DFT results

[r²SCAN] NaBa3IrO6 [R-3c]: mean density of states in a window of roughly ±0.4 eV centred on EF = 0.328 states/eV per atom, spin polarization near the Fermi level = -94.63 %, largest on-site spin moment = 0.955 Bohr magnetons
[r²SCAN] (100) YAgSe2 surface [P-421m], 16.6 Å thick film: EA = 4.5 eV
[MACE-MPA-0 (machine-learned potential)] Cu2HgIn2S5 [Cm], (010) surface, 3.9 Å film: E_surf = 0.3 J m⁻²
[DFT-LDA] Zn3Al2Sn3N8 [Pm], tin-site lead (site 1 of 3), substitution level 1/6 (remark: doubtful: it includes the strain energy of another functional's geometry): ΔE_sub = 1.6 eV
[HSE] RbGeF2Cl [P21/m], chlorine-site tellurium, substitution level 1/6: theoretical widest gap in the density of states around EF = 2.545 eV, theoretical HOMO-LUMO energy gap ΔEHL = 0.000 eV
[r²SCAN] (100) Zn2CdTe3 surface [Cmc21], 13.1 Å thick film: E_surf = 0.3 J m⁻²
[r²SCAN] RbNaZnS2 [C2/c], (100) surface, 10.1 Å film: VBM depth below vacuum = 5.0 eV
[GGA-PBEsol] Ca4Mg2Co3Rh [C2]: formation energy per atom = 0.0 eV/atom
[mBEEF] (100) Hf2BN surface [Cmcm], 8.3 Å thick film: WF = 3.9 eV
[r²SCAN] (110) Y8Al surface [I4/mmm], 14.8 Å thick film: mean density of states in a window of roughly ±0.2 eV centred on EF = 1.782 states/eV per atom
[GGA-PBEsol] (100) UAsS surface [I4/mmm], 5.7 Å thick film: theoretical band-gap energy = 0.0 eV; vs measured: bulk UAsS (P4/nmm): band gap 0 eV (a metal, no gap)
[r2SCAN+rVV10] ScIn2AlO6 [C2/m], scandium-site manganese, substitution level 1/4 (remark: doubtful): theoretical widest gap in the density of states around EF = 1.118 eV
[MACE-MPA-0 (machine-learned potential)] VNi14Ga [P4/mmm], neutral nickel vacancy defect (site 3 of 5), 32-atom cell, chemical potentials of the pure elements: ΔEf = 1.7 eV
[DFT-LDA] YScCu2O4 [P-3m1], (11-20) surface, 5.0 Å film: EA = 2.4 eV
[HSE] Zr3AlC2 MAX phase [P63/mmc], Ti substituting for Zr (3-fold site), 1 in 24: ΔE_sub = 0.2 eV
[MACE-MPA-0 (machine-learned potential)] SrNiCu2 [R-3m], (11-20) surface, 4.1 Å film: E_surf = 1.0 J m⁻²
[v2-sregTM] MgRuAs [P-62m]: mean density of states in a window of roughly ±0.4 eV centred on EF = 0.461 states/eV per atom
[r²SCAN] Fe13Ge3 [Pm-3m]: unit cell dimension a = 5.772 Å; vs measured: a = 5.763 Å
[MACE-MPA-0 (machine-learned potential)] ScInO [R-3m] (remark: doubtful: the cell is unstable against strain in DFT): bulk modulus B = 71 GPa
[AM05] Nb3Au2 [I4/mmm], gold-site iron, substitution level 1/10: mean density of states in a window of roughly ±0.4 eV centred on EF = 0.743 states/eV per atom, spin polarization near the Fermi level = -7.50 %, total spin magnetic moment of the cell = 1.77 Bohr magnetons, largest on-site spin moment = 1.822 Bohr magnetons
[HISS] Al27Cu2Ni16 [C2/m], pair in the close arrangement: mean density of states in a window of roughly ±0.4 eV centred on EF = 0.189 states/eV per atom
[r²SCAN] Sc4PtCu2Ga [R-3m], scandium-site tungsten (14-fold site), substitution level 1/16: ΔE_sub = 2.9 eV
[DD-r2SCANH] ZrPd2O6 [P-31m], palladium-site iridium, substitution level 1/6: total spin magnetic moment of the cell = 1 Bohr magnetons
[HSE] Cd5S4Se [R-3m], neutral Se-on-Cd antisite (site 3 of 3), 30-atom cell: theoretical widest gap in the density of states around EF = 1.078 eV, theoretical HOMO-LUMO energy gap ΔEHL = 1.078 eV
[HISS+SOC] Bi3GaO6 [P21/c] (remark: doubtful): hole conductivity effective mass (directional harmonic mean) = 2.209 m_e
[optPBE-vdW] (010) MgZn2Te3 surface [Cc], 13.2 Å thick film: theoretical minimum vertical band gap = 1.793 eV
[r²SCAN] Mn6ZnGeN2 [P4/mmm], neutral nitrogen vacancy defect, 40-site supercell: average outward breathing displacement of the defect's nearest neighbours = -0.060 Å, largest host-atom relaxation distance = 0.074 Å
[mTASK] In3Al2P4As [C2]: theoretical minimum vertical band gap = 2.898 eV
[GGA-PBEsol] (110) Au6Ag2Ge surface [Cmmm], 13.8 Å thick film: mean density of states in a window of roughly ±0.2 eV centred on EF = 0.366 states/eV per atom
[SCAN] BaAg2HfSe4 [I222] (remark: doubtful: it includes the strain energy of another functional's geometry): formation energy per atom = -1.2 eV/atom
[GGA-PBEsol] BaSrSnO4 [Cmcm]: V/N = 16 Å^3/atom
[r²SCAN] MgSnO2 [Ama2], (100) surface, 14.5 Å film: EA = 2.3 eV